DFT results

SrCa2In3Bi6 (C2/m) | DFT (PBEsol) | N(E) within ~0.4 eV of EF: 0.449 states/eV per atom | max. Γ phonon freq. (computed cell): 155.3 cm-1 | mixing energy relative to SrInBi2 and CaInBi2 in the P4/mmm structure: 0.898 meV/atom
ZrTaNiSi3 (Amm2) | DFT-LDA | N(E) within ~0.2 eV of EF: 0.505 states/eV per atom
Rb2NaInBr4 (P2/m) | HSE06 hybrid DFT | calculated lowest direct band-gap energy E_dir: 3.844 eV
K3RbCl4F4 (Amm2) | r2SCAN+rVV10 | electron effective mass: 1.62 m0
1T-HfS2 | DD-r2SCANH | calculated lowest direct band-gap energy E_dir: 3.030 eV
CsErS2 (R-3m), -1.2% biaxial strain in the (0001) plane | r2SCAN meta-GGA | maximum local spin moment: 2.799 Bohr magnetons
MnCu8 (I4/mmm) | HSE06 hybrid DFT (remark: not the ground state) | heat of formation: 0.00 eV per atom
YGaSe2 (Pm), constrained to the LaGaSe2 lattice | HISS | calculated lowest direct band-gap energy E_dir: 1.478 eV
CsRbHCl (R3m) | DFT-LDA (remark: doubtful) | orientationally averaged effective hole mass (harmonic average): 3.728 m0
MgZn2S3 (P3m1), pressure: 0.5 GPa | mBJ | calculated energy band gap: 3.93 eV
ScAl2N3 (Imm2) | DFT (PBEsol) | min. optical phonon freq. at Γ (imag. as negative): 207.8 cm-1 | average ε∞: 5.612 | static refractive index n(0) averaged over directions: 2.369
LaGaOSe2 (Pbcm) | r2SCAN meta-GGA (remark: doubtful) | orientationally averaged effective hole mass (harmonic average): 0.513 m0
WC-type MoP, +1.2% shear deformation between [11-20] and [0001] | PET-OMAD-S (machine-learned potential) | min. optical phonon freq. at Γ (imag. as negative): 388.6 cm-1
KInO2 (Pna21) | DFT (PBEsol) | calculated lowest direct band-gap energy E_dir: 1.847 eV
GaAl2N3 (Imm2), pressure: 5 GPa | r2SCAN meta-GGA | min. optical phonon freq. at Γ (imag. as negative): 220.8 cm-1 | average ε∞: 4.558 | static refractive index n(0) averaged over directions: 2.135; vs expt.: GaAl2N3 (alloy, P63mc): refractive index = 2.211 (film, along c, prism coupling at 632.8 nm)
RbBe4As3 (P4/mmm), constrained to the KBe4As3 lattice | GW (G₀W₀@HSE06) | calculated lowest direct band-gap energy E_dir: 1.638 eV
CdZnGe (Cmcm) | HSE06 hybrid DFT (remark: doubtful: it relaxed to a cell whose proportions differ from the given one's by over 8%) | average volume per atom: 21.2 Å³ per atom
W2IrRu (Cmmm) | OFR2 | heat of formation: -0.11 eV per atom
TiSiTaC3 (Imm2) | DFT (PBEsol) (remark: without LO-TO splitting) | highest phonon wavenumber at q = 0 (without LO–TO splitting): 735 cm-1
CaNi3ZnAl (P2/m), -0.5% uniaxial deformation along [100] | PET-OMat-S (machine-learned potential) | average volume per atom: 15.0 Å³ per atom
K3RbCdAs2 (R3m) | r2SCAN meta-GGA (remark: doubtful) | average ε∞: 4.772 | static refractive index n(0) averaged over directions: 2.184
CsClF6 (R-3m), +1% uniaxial strain along [11-20] | r2SCAN meta-GGA | static dielectric constant ε0: 7.6
Mg2Zn3Se4Te (R3m), -3.6% uniaxial deformation along [1-100] | r2SCAN meta-GGA (remark: without LO-TO splitting) | highest phonon wavenumber at q = 0 (without LO–TO splitting): 343 cm-1
hcp Ru (P63/mmc) | DFT (PBEsol) | single-crystal elastic constant C13: 193.1 GPa | single-crystal elastic constant C33: 703.1 GPa | single-crystal elastic constant C44: 206.2 GPa | Poisson's ratio νH in the Hill approximation: 0.245 | vL (polycrystal): 7.099 km s⁻¹ | vt (polycrystal): 4.126 km s⁻¹; vs expt.: C13 = 168 GPa, C33 = 624 GPa, C44 = 181 GPa, Poisson's ratio = 0.25 (hcp), longitudinal speed of sound = 6530 m/s (hcp, 293 K), transverse speed of sound = 3668 m/s (polycrystal, 293 K)
Ca2RhN2 (I4/mmm) | HSE06 hybrid DFT | calculated energy band gap: 0.00 eV
BiTlF6 (R-3) | DFT (PBEsol) | mass per unit volume: 5.653 g/cc | mean nearest-neighbor separation: 2.184 Å
La2Co3Ni (R-3m) | r2SCAN meta-GGA (remark: doubtful: it relaxed to a cell whose proportions differ from the given one's by over 8%) | average volume per atom: 16.9 Å³ per atom
LiLa2NbO6 (P21/c), +1% biaxial strain in the (001) plane, other dimensions held | HISS | calculated energy band gap: 5.82 eV
AgBi3O6 (P2/m) | HSE06 hybrid DFT | calculated energy band gap: 1.51 eV
Ti2CdCl4 (C2/m), pressure: 2 GPa | DFT-LDA | min. optical phonon freq. at Γ (imag. as negative): 15.49 cm-1
CaTlO6I (P312), constrained to the BaTlO6I lattice | AK13 | average ε∞: 3.287 | static refractive index n(0) averaged over directions: 1.813
β-Ga2O3 (C2/m), -2.4% biaxial strain parallel to (100) | r2SCAN meta-GGA | min. optical phonon freq. at Γ (imag. as negative): 104.1 cm-1 | average ε∞: 3.733 | static refractive index n(0) averaged over directions: 1.932; vs expt.: unstrained Ga2O3 (C2/m): electronic permittivity = 3.7 (square of refractive index), refractive index = 1.93